Calculated properties

formula	symmetry	system	method	remark	result	lab value
Cu2AlGaO4	P-3m1	-	SevenNet-0 (machine-learned potential)	-	bulk modulus 164 GPa	-
CdHgSSe	P3m1, No. 156	uniaxial [0001] strain of +1.6%	Stillinger-Weber (force field)	-	volume 26.6 Å³/atom	-
HgZnS<sub>2</sub>	Cm, No. 8	-	PBEsol+D3(BJ)	-	electron effective mass 0.09 m_e	-
SnPbO<sub>3</sub>	Amm2, No. 38	-	DFT-PBEsol	doubtful: it includes the strain energy of another functional's geometry	formation energy -1.45 eV/atom	-
LiTi<sub>3</sub>Se<sub>6</sub>	P-3m1, No. 164	-	PBE+D3(BJ)	-	volume 19.4 Å³/atom	-
spinel V<sub>3</sub>O<sub>4</sub>	-	biaxially strained by +1.2% in the (001) plane	AM05	-	density of states within about 0.4 eV of the Fermi level 0.878 states/eV per atom; spin polarisation near the Fermi level 60.04 %; largest spin moment on one atom 2.164 μB	-
Ru<sub>2</sub>GeSi	P2<sub>1</sub>/m, No. 11	-	MACE-MPA-0 (machine-learned potential)	-	formation energy -0.44 eV/atom	-
TaPtAl<sub>2</sub>	I4/mmm, No. 139	lattice fixed to that of TaNiAl<sub>2</sub>	DFT-PBEsol	-	mean distance to the nearest neighbour 2.723 Å; mean distance from the Pt site to its 12 nearest neighbours 2.733 Å	-
CsCl-type PtHf	-	-	PET-OMat-S (machine-learned potential)	-	volume 18.4 Å³/atom	volume 16.85 Å³/atom (diffraction)
Nb<sub>3</sub>WO<sub>8</sub>	P2/m, No. 10	-	PET-MAD-S 1.6 (machine-learned potential)	-	volume 11.6 Å³/atom	-
InGaMgO<sub>4</sub>	R3m, No. 160	-	DFT-PBE	-	static dielectric constant 10.3	-
MgZn<sub>4</sub>O<sub>5</sub>	P3m1, No. 156	biaxially strained by -1% in the (0001) plane	rigid-ion Morse (force field)	-	energy relative to the unstrained cell 1.343 meV/atom; mean in-plane stress, positive in tension -1.876 GPa	-